compound & symmetry & case & functional & remark & result & expt. \\
\hline
trigonal In3Al5N6P2 & P3m1 & neutral native In interstitial, supercell size: 64 atoms & vdW-DF2 & - & N(E) within ~0.4 eV of EF 0.056 states/eV per atom & - \\
Sc10Ga3Sb3 & P-62m & neutral Sb interstitial, 32-atom cell & HISS & - & N(E) within ~0.4 eV of EF 0.527 states/eV per atom & - \\
β-Al2TiO5 & - & Al-site Ir, sublattice concentration 1/12 & r²SCAN+rVV10 & - & substitutional energy 7.87 eV & - \\
orthorhombic iron iridium boride (FeIrB) & Fdd2 & neutral vacancy on the B sublattice, supercell size: 24 atoms & HISS & - & N(E) within ~0.4 eV of EF 0.224 states/eV per atom; spin polarization near EF -31.99 %; net magnetic moment of the simulation cell (spin only) 26.5 Bohr magnetons; maximum local spin moment 3.391 Bohr magnetons & - \\
Cu2HgBr3I & P1 & Te substituting for I, 1 in 5 & DFT-HSE06 & - & calculated energy gap between occupied and unoccupied states 0.931 eV; net magnetic moment of the simulation cell (spin only) 1 Bohr magnetons; maximum local spin moment 0.297 Bohr magnetons & - \\
CoPt3Ni3 & R3m & (11-20) surface, 4.0 Å film & GAM & doubtful: it includes the strain energy of another functional's geometry & surface energy 1.87 J m-2 & - \\
FeCl3 & P1 & - & HSEsol & - & calculated widest DOS gap near the Fermi level EF 3.211 eV; calculated energy gap between occupied and unoccupied states 3.211 eV; maximum local spin moment 3.940 Bohr magnetons & FeCl3 (R-3): ordered moment 4.3 μB (for Fe, 4.2 K, neutron diffraction) \\
orthorhombic Y-Ni-Ga compound Y2Ni2Ga & Immm & - & DFT-PBEsol & - & atomic volume 17.8 A^3/atom & - \\
trigonal Mn6CN2 & P-31m & - & MACE-MPA-0 (machine-learned potential) & - & frequency of the lowest Γ-point optical mode (negative values denote imaginary frequencies) 96.18 cm-1 & - \\
monoclinic Mg8Si3GeO16 & Pm & - & DFT-r2SCAN & - & calculated band gap Eg 5.14 eV & - \\
rhombohedral tantalum tungsten molybdenum oxide (Ta2WMoO11) & R3m & - & HLE17 & - & calculated minimum direct energy gap 2.830 eV & - \\
monoclinic copper tin bismuth telluride (CuSnBiTe3) & P21/m & (110) slab, 7.7 Å thick film & DFT-r2SCAN & - & ionization potential (IP) 4.76 eV & - \\